At the rigid-ion Morse (force field) level, O3SnSr (Imma) (remark: without LO-TO splitting) shows a highest zone-center phonon frequency of 859 cm⁻¹.
According to PBEsol, HgPb4Pt (I422) (remark: without LO-TO splitting) has a highest zone-center phonon frequency of 154 cm⁻¹.
In the lab, unstrained NaS (P63/mmc) shows a highest zone-centre phonon of 450 cm⁻¹ (powder, Raman). According to PBE, β-NaS (P63/mmc) (-1% uniaxial strain along [0001]) (remark: without LO-TO splitting) has a highest zone-center phonon frequency of 435 cm⁻¹.
According to PET-OMat-S (machine-learned potential), Fe2Ni2Pt (I4mm) (remark: without LO-TO splitting) has a highest zone-center phonon frequency of 270 cm⁻¹.
Experiment gives Si0.5Ge0.5 (diamond-type random alloy, Fd-3m) a highest zone-centre phonon of 490 cm⁻¹ (film, 300 K, Raman scattering). At the PBE level, wurtzite Si0.5Ge0.5 (P6_3mc) (under biaxial strain of -2.4% in the (0001) plane) (remark: without LO-TO splitting) shows a highest zone-center phonon frequency of 418 cm⁻¹.
According to PET-OMat-S (machine-learned potential), ordered Sn0.5Ge0.5 (C2/m) (remark: without LO-TO splitting) has a highest zone-center phonon frequency of 165 cm⁻¹.
According to PBEsol, Cu2Na (Fd-3m) (remark: without LO-TO splitting) has a highest zone-center phonon frequency of 251 cm⁻¹.
According to MACE-MPA-0 (machine-learned potential), AuInPtSn (F-43m) (remark: without LO-TO splitting) has a highest zone-center phonon frequency of 109 cm⁻¹.
At the EAM (force field) level, CsCl-type AlCo (+1% biaxial strain in (001), no Poisson relaxation) (remark: without LO-TO splitting) shows a highest zone-center phonon frequency of 279 cm⁻¹.
According to MACE-MPA-0 (machine-learned potential), orthorhombic B2Ru (uniaxial strain ε = +2% along [001]) (remark: without LO-TO splitting) has a highest zone-center phonon frequency of 709 cm⁻¹.
At the PBE level, Au3NbSSe3 (R3m) (remark: without LO-TO splitting) shows a highest zone-center phonon frequency of 359 cm⁻¹.
At the PBE+D3(BJ) level, In2SeS (P-6m2) (remark: without LO-TO splitting) shows a highest zone-center phonon frequency of 272 cm⁻¹.
At the PBE level, N2SiZn (R3m) (remark: without LO-TO splitting) shows a highest zone-center phonon frequency of 985 cm⁻¹.
At the PET-OMAD-S (machine-learned potential) level, AlCu (P4/mmm) (under biaxial strain of -1% in the (110) plane) (remark: doubtful: it relaxed to a cell whose proportions differ from the given one's by over 8%; without LO-TO splitting) shows a highest zone-center phonon frequency of 271 cm⁻¹.
In the lab, unstrained Cu2O (cuprite, Pn-3m) shows a highest zone-centre phonon of 605 cm⁻¹ (single crystal, infrared reflectance with Kramers-Kronig transformation). At the PBE+D3(BJ) level, Cu2O (Pn-3m) (+1.5% uniaxial strain along [001]) (remark: without LO-TO splitting) shows a highest zone-center phonon frequency of 649 cm⁻¹.
According to GFN1-xTB (tight binding), PtS (P4_2/mmc) (under biaxial strain of +1.5% in the (100) plane) (remark: without LO-TO splitting) has a highest zone-center phonon frequency of 364 cm⁻¹.